Simulation summary

[r2SCAN] Cu2Y2O5 (Pna2_1, orthorhombic): bulk modulus = 130 GPa
[r2SCAN] AuSr2P (P2_1/m, monoclinic): magnetic moment = 0.00 μB per atom
[r2SCAN] aluminium fluoride (AlF3) (P4_132, cubic): magnetic moment = 0.00 μB per atom
[r²SCAN+D3] Sb6O11 (P1, triclinic): volume = 13.9 Å³ per atom
[r2SCAN] SmCuP2 (I4/mmm): density = 6.51 g/cm³, energy above competing phases = 37 meV/atom, states at Fermi level = 0.21 per eV per atom
[r²SCAN+U] FeMnO2 (I4_1/a, tetragonal): volume = 10.6 Å³ per atom
[r2SCAN] PbNi4Co9Ca6 (I4/mcm, tetragonal): density = 5.46 g/cm³, energy above competing phases = 51 meV/atom, cohesive energy = 3.93 eV/atom, states at Fermi level = 0.73 per eV per atom
[HSE06+D3] SO3I2Cl (P-1): calculated least direct gap = 1.45 eV, energy above competing phases = 51 meV/atom
[HSE06] NaF (P63/mmc): volume = 12.5 Å³ per atom; vs experimental value: NaF (Fm-3m): volume 12.49 Å³/atom (341 K, diffraction)
[r²SCAN+U] VSiO3 (R3c): largest atomic moment = 2.20 μB, magnetisation = 0.00 T, lead of parallel spins over the best other order = -12 meV per magnetic atom
[PBEsol] Rh6CaSbAs3 (P-6m2, hexagonal): magnetic moment = 0.00 μB per atom
[r²SCAN+U] chromium trifluoride (CrF3) (R-3c, rhombohedral): largest atomic moment = 2.40 μB, magnetisation = 0.00 T, lead of parallel spins over the best other order = -7.2 meV per magnetic atom; vs experimental value: ordered moment 3 μB (rhombohedral VF3 type, for Cr, neutron diffraction)
[r²SCAN+rVV10] cuprous chloride (CuCl) (P4_2/ncm, tetragonal), no spin: formation energy = -0.56 eV per atom; vs experimental value: CuCl (F-43m): formation enthalpy -137.2 kJ/mol, or -0.711 eV/atom
[r²SCAN+rVV10] PTe3 (R-3m): magnetic moment = 0.00 μB per atom
[r2SCAN] Cs2RbNaO4 (C2, monoclinic): formation energy = -1.09 eV per atom
[PBE] Mg8Tb (P-3m1, trigonal), no spin: density = 2.71 g/cm³, states at Fermi level = 0.60 per eV per atom
[r²SCAN+rVV10] Mn4Ba2As2Te3 (I4/mmm, tetragonal): density = 5.64 g/cm³, cohesive energy = 3.91 eV/atom
[r2SCAN] Pt4TeSe3 (P-42m, tetragonal): magnetic moment = 0.00 μB per atom
[r²SCAN+U] ferric oxyhydroxide (FeO(OH)) (Cm, monoclinic): density = 3.32 g/cm³, energy above competing phases = 80 meV/atom; vs experimental value: FeO(OH) (goethite, Pnma): density 4.28 g/cm³ (natural mineral, given as specific gravity)
[r²SCAN+rVV10] WSn2O3F4 (P-1, triclinic), no spin: volume = 17.3 Å³ per atom
[r2SCAN] CrTiGe (P-62m, hexagonal): formation energy = -0.44 eV per atom
[HSE06] germylrubidium (RbGeH3) (R3m, rhombohedral): calculated band gap = 2.61 eV
[r2SCAN] Na3MgNbO5 (C2): volume = 11.3 Å³ per atom
[r2SCAN] Ni5Mn5H (C2/m, monoclinic): magnetic moment = 2.13 μB per atom